DFT results

Formula, Symmetry, System, Method, Remark, net spin moment [μB/atom], observed
LiLa2RuO6, P2_1/c, "+2.4% (001) biaxial strain, out-of-plane dimension fixed", PBEsol, -, 0.30, -
Ca3NiMnO6, R-3c, under biaxial strain of -1.2% in the (11-20) plane, PBEsol, not the ground state, 0.45, -
cubic Mn2FeGa, -, -, PBEsol+SOC, doubtful, 0.27, "Mn2FeGa (tetragonal Heusler (D0_22-type), I4/mmm): saturation moment per atom 0.1775 μB (5 K, magnetometry)"
MoAu5, P-62m, -, PBEsol, -, 0.14, -